Simulation summary

Formula & Space group & Case & Theory & Remark & Calculated band gap [eV] & expt. \\
\hline
hexagonal Fe$_3$Ge$_2$ & P$\bar{6}$m2, no. 187 & - & DFT-PBEsol & - & 0.00 & - \\
tetragonal CsLiZnF$_4$ & P4/mmm, no. 123 & - & hybrid DFT (HSE06) & - & 6.21 & - \\
orthorhombic CuSe$_2$NbO$_7$ & Cmcm, no. 63 & - & B3LYP & - & 1.69 & - \\
tetragonal In$_2$PAs & P$\bar{4}$m2, no. 115 & - & DFT (r2SCAN) & - & 0.52 & - \\
cubic BaSrHfPbO$_6$ & F$\bar{4}$3m, no. 216 & - & GW (G₀W₀@PBE) & - & 3.51 & - \\
orthorhombic AuAlH$_4$ & Cmmm, no. 65 & - & r2SCAN+rVV10 & - & 0.00 & - \\
tetragonal SrTiN$_2$ & P4/nmm, no. 129 & - & DFT (r2SCAN) & - & 1.17 & band gap = 1.63 eV (polycrystal, optical absorption edge) \\
SnGe2Te3 & I4/mmm & - & DFT (r2SCAN) & doubtful: the gap is so narrow that the bands may be crossed or inverted & 0.08 & - \\
3R-WS$_2$ & - & - & PBE0@PBE & - & 2.01 & optical gap = 2.07 eV (3R) \\
cubic Sr$_2$MgMoO$_6$ & - & 7.5 GPa & DFT-PBE & - & 2.09 & Sr2MgMoO6 (I4/m) at ambient pressure: band gap = 2.7 eV (powder, diffuse reflectance) \\
Pb3HfZr2O9 & P3m1 & +3% biaxial strain in the (0001) plane & DFT-PBEsol & - & 2.88 & - \\
elpasolite K$_2$NaAlF$_6$ & - & +3% biaxial strain parallel to (110), zero out-of-plane strain & HSE06@PBE & - & 9.00 & - \\